Calculated properties

BiIn5Ag2Ni2 (P3m1)
functional: HSE06
volume: 21.1 Å³/atom

Zr2Sr3O7 (I4/mmm)
functional: HSE06
volume: 14.9 Å³/atom

Mg6GeO8 (Fm-3m), (001) biaxial strain, ε = +1.6%
functional: rigid-ion Morse (force field)
volume: 10.3 Å³/atom

Fe2CrScC (P4/mmm)
functional: LDA
volume: 10.9 Å³/atom

Ta2CrCu (P4/mmm)
functional: r2SCAN
volume: 14.8 Å³/atom

Mo4GaPbC2 (P-6m2)
functional: r2SCAN-L
volume: 14.5 Å³/atom

nitrogen (N) (C2221), at p = 0.5 GPa
functional: rev-vdW-DF2
volume: 18.7 Å³/atom

C28H24N2O4S4 (P-1), at p = 0.5 GPa
functional: r2SCAN+D3(BJ)
volume: 9.7 Å³/atom
lab value: C28H24N2O4S4 (P-1) at ambient pressure: volume 10.78 Å³/atom (296 K, diffraction)

In2BAl5N8 (Cm)
functional: r2SCAN
volume: 11.0 Å³/atom

Ca3PbSe4 (I4/mmm)
functional: r2SCAN
volume: 27.2 Å³/atom

Sn2Cr (I4/mcm)
functional: PBEsol
volume: 18.5 Å³/atom
lab value: Sn2Cr (Fddd): volume 19.60 Å³/atom (diffraction)

Al3Ga4N7 (R3m)
functional: PET-OMAD-S (machine-learned potential)
volume: 8.9 Å³/atom

C2N2O (Cmce)
functional: LDA
volume: 15.4 Å³/atom

SnFe8 (I4/mmm)
functional: PET-OMat-S (machine-learned potential)
volume: 12.8 Å³/atom

C4H8CuN2O4 (P21/c), at 6 GPa
functional: HSE06+D3
volume: 7.0 Å³/atom
lab value: C4H8CuN2O4 (P21/c) at ambient pressure: volume 8.43 Å³/atom (298 K, diffraction)

KNa3I4 (Cmmm)
functional: HSE06
volume: 36.9 Å³/atom

calcite-type nickel carbonate
functional: PBEsol
remark: not the ground state
volume: 8.7 Å³/atom
lab value: volume 9.05 Å³/atom (diffraction)

WInOCl4 (C2/m)
functional: rev-vdW-DF2
volume: 22.9 Å³/atom

YSbS (P4/nmm)
functional: PET-OMAD-S (machine-learned potential)
volume: 23.0 Å³/atom

Sr12Si3GeO4 (Pm), +1.5% axial strain in the [001] direction
functional: r2SCAN
volume: 26.0 Å³/atom

GaSr2SiAs (P21/m)
functional: r2SCAN
volume: 29.3 Å³/atom

AlGaAu2Sr (I-4m2)
functional: MACE-MPA-0 (machine-learned potential)
volume: 22.2 Å³/atom

Ga3In3AsSb5 (Pmm2)
functional: r2SCAN
volume: 25.0 Å³/atom

Rh7Al (Fm-3m), -1.5% biaxial strain in the (001) plane
functional: r2SCAN
volume: 13.5 Å³/atom

Ni8Zn (I4/mmm), +2% uniaxial strain along [110]
functional: PET-OMat-S (machine-learned potential)
volume: 11.1 Å³/atom

Ti2Ta3Nb3 (Immm)
functional: PBEsol
volume: 17.3 Å³/atom

Ni2MnRhSe8 (C2/m), at p = 4 GPa
functional: r2SCAN+rVV10
remark: not the ground state
volume: 17.9 Å³/atom

beta-zirconium
functional: r2SCAN
remark: doubtful
volume: 23.0 Å³/atom
lab value: volume 23.72 Å³/atom (diffraction)

CdCo2RhSc4 (R-3m)
functional: r2SCAN
volume: 17.6 Å³/atom

NiMgO2 (Pmmm)
functional: HSE06
volume: 9.1 Å³/atom

Zn2Ag5Al (I4/mmm)
functional: PBEsol
volume: 15.8 Å³/atom

Pb2Hg2SSe3 (Cm)
functional: SCAN+rVV10
remark: doubtful: it relaxed to a cell whose proportions differ from the given one's by over 8%
volume: 26.8 Å³/atom